DFT results

| Crystal | Space group | Case | Functional | Remark | Result | experimental value |
|---|---|---|---|---|---|---|
| Al6Sn5 | R-3c | - | MACE-MPA-0 (machine-learned potential) | - | C44 7.59 GPa; Poisson's ratio (Hill) 0.398; polycrystalline longitudinal elastic wave velocity vl 3.762 km s⁻¹; shear sound speed (polycrystalline) 1.547 km s⁻¹; θD^el 176.4 K | - |
| NiPdTi2 | Pm, no. 6 | - | MACE-MPA-0 (machine-learned potential) | doubtful | VRH shear modulus G 26.89 GPa; isotropic Young's modulus in the Voigt–Reuss–Hill (VRH) scheme 75.76 GPa; Poisson's ratio (Hill) 0.409; polycrystalline longitudinal elastic wave velocity vl 4.843 km s⁻¹; shear sound speed (polycrystalline) 1.904 km s⁻¹; θD^el 262.9 K | - |
| Pb3O4 (trilead tetraoxide) | Pbam, no. 55 | +1% axial strain in the [100] direction | r²SCAN | - | atomic volume 17.2 Å³/atom | unstrained Pb3O4 (P42/mbc): volume 18.20 Å³/atom (293 K, diffraction) |
| SrV3O8 | P21/m | - | r²SCAN | - | atomic volume 12.9 Å³/atom | - |
| Ag3TeSe4 | C2/m, no. 12 | - | GGA-PBEsol | - | near-Fermi-level density of states (DOS, window half-width ≈ 0.4 eV) 0.442 states/eV per atom; E_rel (reference: C2/m ordering, 42% unlike pairs) -0.018 meV/atom | - |
| Zr3Ga2 | P4/mbm, no. 127 | - | r²SCAN | - | calculated Eg 0.00 eV | - |
| PbZrO3 (lead(II) zirconate) | P2_1/m, no. 11 | +2.4% axial strain in the [010] direction | HSE | - | atomic volume 14.1 Å³/atom | unstrained PbZrO3 (Pbam): volume 14.25 Å³/atom (300 K, diffraction) |
| Be2Si2PAs3 | C2, no. 5 | - | mTASK | - | harmonic average of the effective mass of holes over crystal directions 0.257 m_0; median optical transition energy E_med 6.007 eV | - |
| Na2Li2SrP2 | R-3m, no. 166 | - | MACE-MPA-0 (machine-learned potential) | - | heat of formation -0.68 eV/atom | - |
| Cs2La2TeSe3 | P3m1 | +3% biaxial strain in the (11-20) plane, other dimensions held | SevenNet-0+D3(BJ) (machine-learned potential) | - | energy relative to the unstrained structure 12.50 meV/atom; average in-plane stress (tensile positive) 1.742 GPa | - |
| cochromite (cobalt(II) chromite) | - | - | GGA-PBEsol | not the ground state | atomic volume 10.2 Å³/atom | volume 10.34 Å³/atom (diffraction) |
| PuPt | R-3m, no. 166 | - | GGA-PBEsol | not the ground state | bulk elastic modulus 122 GPa | - |
| TaAl2 | Pnma, no. 62 | - | r²SCAN | - | heat of formation -0.32 eV/atom | - |
| Mg2MnCl6 | C2/m, no. 12 | collinear AFM, moments changing sign from one (001) plane to the next | B3PW91 | - | net spin moment 0.00 μ_B/atom | - |
| ZrNb2Si3Ge3 | C2 | - | SevenNet-l3i5 (machine-learned potential) | - | lowest optical-branch frequency at the BZ center (negative for an imaginary mode) 115.4 cm⁻¹ | - |
| ZnGeP2 (zinc germanium diphosphide) | Pmn2_1, no. 31 | - | r2SCAN+rVV10 | doubtful: it includes the strain energy of another functional's geometry | E − E(I-42d ordering) 67.95 meV/atom | - |
| GdAgOSe | P4/nmm | +3% biaxial strain in the (001) plane | r²SCAN | - | atomic volume 19.1 Å³/atom | - |
| C2N4O4S3 | C2/c, no. 15 | -1% isotropic strain within the (001) plane | r2SCAN+D3(BJ) | - | harmonic average of the effective mass of holes over crystal directions 3.179 m_0; energy relative to the unstrained structure 0.246 meV/atom; average in-plane stress (tensile positive) -0.271 GPa | - |
| YTi2Co3 | P4/mmm, no. 123 | fixed YHf2Co3 cell | EV93 | doubtful | near-Fermi-level density of states (DOS, window half-width ≈ 0.2 eV) 0.585 states/eV per atom | - |
| Pb2ScBiO6 | R-3, no. 148 | +0.75% axial strain in the [0001] direction | optPBE-vdW | doubtful | harmonic average of the effective mass of holes over crystal directions 1.615 m_0 | - |
| K2O | R-3m | - | MACE-MPA-0+D3(BJ) (machine-learned potential) | - | VRH shear modulus G 6.06 GPa; isotropic Young's modulus in the Voigt–Reuss–Hill (VRH) scheme 16.74 GPa; C11 45.22 GPa; C12 25.25 GPa; C13 14.77 GPa; C33 25.34 GPa | - |
| CdCl2-type cobaltous chloride | R-3m, no. 166 | - | LDA+U | - | net spin moment 1.00 μ_B/atom | - |
| L21 MnFe2Si | - | +1% isotropic strain within the (001) plane | GGA-PBEsol | - | near-Fermi-level density of states (DOS, window half-width ≈ 0.2 eV) 0.941 states/eV per atom; mean Fermi velocity ⟨vF⟩ 1.361 10⁵ m/s; spin polarisation in the vicinity of the Fermi level 97.43 %; maximum site-projected spin moment 2.413 μB; MAE (positive for easy axis) 0.000 meV/atom; magnetocrystalline anisotropy energy per unit volume (positive values favor an easy axis) 0.002 MJ/m³ | - |
| V4Mo | R-3m, no. 166 | - | PET-OMat-S (machine-learned potential) | - | heat of formation -0.06 eV/atom | - |